crystal, space group, system, theory, remark, result, experiment
Hg2IP, No. 160, "two-dimensional crystal, 2 layers thick", vdW-DF-cx, doubtful: the gap is so narrow that the bands may be crossed or inverted, theoretical smallest direct gap 0.045 eV, -
C3PbSi2, No. 186, "Si_Pb^{0} defect, 36-atom cell, μ_i = μ_i(pure element)", PBEsol+D3(BJ), doubtful: it includes the strain energy of another functional's geometry, defect formation energy -4.86 eV, -
MnP-type FeP, Pnma, "Te substituting for P, under +4.5% of biaxial strain in the (001) plane, 1 in 16", r2SCAN+rVV10, -, density of states within about 0.4 eV of the Fermi level 0.216 states/eV per atom; spin polarisation near the Fermi level -3.08 %; net spin moment of the cell 0.645 μB; largest spin moment on one atom 1.349 μB, -
HfSb4Sr, No. 39, "Sc_Hf defect, 1 out of 4", GGA-PBE, -, density of states within about 0.4 eV of the Fermi level 0.459 states/eV per atom, -
Si5Sn, No. 157, "Si_Sn^{0} defect, silicon-rich, 36 atoms/cell", GGA-PBE, -, defect formation energy 0.25 eV, -
Hf2TiZrO8, P-42m, -, GGA-PBEsol, -, volume 10.7 Å³ per atom, -
HfZrO4 (HZO), No. 7, "N_O defect (site 4 of 4), 1 out of 16", SevenNet-l3i5 (machine-learned potential), -, substitution energy 5.35 eV, -
LuTaO4 (lutetium tantalate), No. 13, -, MACE-MPA-0 (machine-learned potential), -, volume 12.6 Å³ per atom, volume = 11.92 Å³/atom (diffraction)
Co2Ni, No. 164, -, DFT-LDA, -, theoretical band gap 0.00 eV, -
MgN4Si2Zn, No. 7, "V_Si^{0} defect (site 2 of 2), 32-atom cell, μ_i = μ_i(pure element)", GGA-PBE, -, defect formation energy 11.29 eV, -
SnO2 (stannic oxide), No. 154, "(0001) surface, thickness t = 10.4 Å", PBE+D3(BJ), doubtful: it includes the strain energy of another functional's geometry, surface energy 0.80 J/m², -
Heusler VMn2Al, Fm-3m, "(110) surface, 8.1 Å film", GGA-PBEsol, doubtful, density of states within about 0.2 eV of the Fermi level 0.918 states/eV per atom; spin polarisation near the Fermi level -36.19 %; largest spin moment on one atom 2.414 μB, -
(001) β-NOTa surface, No. 14, thickness t = 10.3 Å, HSE06@PBE, -, electron affinity 4.55 eV, -
AlN (aluminum nitride), -, "(10-10)-oriented slab, thickness ~8 Å, In replacing the outermost Al atoms", r²SCAN, -, electron affinity 4.07 eV, -
Hf2N2O, No. 8, -, HSE06@PBE, -, theoretical band gap 3.09 eV, -
Al2GaInO6, No. 8, "Pb_In defect, 1 out of 4", DFT-LDA, doubtful: it includes the strain energy of another functional's geometry, substitution energy 2.92 eV, -
CdHg2Te3, Imm2, -, GGA-PBEsol, -, volume 34.3 Å³ per atom, -
MoNbS3Se, No. 156, -, r2SCAN+D3(BJ), -, energy of formation -1.07 eV per atom, -
Cu4Ru4TbYZr2, No. 156, -, GGA-PBEsol, -, net moment 0.48 μB per atom, -
(110) B1 lithium hydride surface, -, thickness t = 4.2 Å, PBE+D4, -, electron affinity 1.22 eV, -
MgScGaO4, R3m, "(11-20) surface, 4.9 Å film", MACE-MPA-0 (machine-learned potential), -, surface energy 1.19 J/m², -
AlNbO4 (aluminium niobate), No. 65, "V_Al^{0} defect, +2% biaxial strain in the (001) plane ({001} in the parent tetragonal cell), 24-atom supercell, referenced to the pure elements", SCAN, doubtful: it includes the strain energy of another functional's geometry, defect formation energy 12.64 eV, -
AlBi2O6Ti, No. 148, -, r²SCAN, -, volume 11.6 Å³ per atom, -
Cd4S2SeTe, P3m1, "Ga substituting for Cd (next to 1 S and 3 Se), 1 in 16", GGA-PBEsol, -, lattice constant a 4.271 Å; lattice constant c 13.96 Å; mean distance from the doped site to its 4 nearest neighbours 2.468 Å; change in volume per atom -0.197 %, -
GaSe (gallium(II) selenide), No. 187, "two-dimensional crystal, 2 layers thick", HSE06@PBE, -, theoretical smallest direct gap 2.253 eV, "bulk GaSe (ε, P-6m2): smallest direct gap = 2.03 eV (single crystal, 300 K, from excitonic lineshape fit to absorption edge, E perpendicular to c, optical absorption)"
(11-20) Cd3S3Se2Zn2 surface, No. 160, thickness t = 6.1 Å, GGA-PBEsol, -, surface energy 0.41 J/m², -
(0001) D019 Co3W surface, -, thickness t = 4.1 Å, PET-OMat-S (machine-learned potential), -, surface energy 2.54 J/m², -
GeSb2Te4 (GST124), No. 160, "two-dimensional crystal, 1L", DFT-LDA, doubtful, electron affinity 5.04 eV, -
Bi2Sb2S3TeSe2, Cm, -, DFT-LDA, doubtful: the gap is so narrow that the bands may be inverted, hole mass (harmonic mean over directions) 0.374 m_e, -
alpha-Ga2O3, R-3c, -, GGA-PBEsol, -, highest zone-centre vibration of the computed cell 669.7 cm⁻¹, -
WRuN2, P3m1, "neutral C interstitial, 32-atom cell", GGA-PBE, -, largest shift of a host atom 0.524 Å, -
(110) cubic boron phosphide surface, -, thickness t = 6.4 Å, vdW-DF-C09, -, ionization potential 5.71 eV, -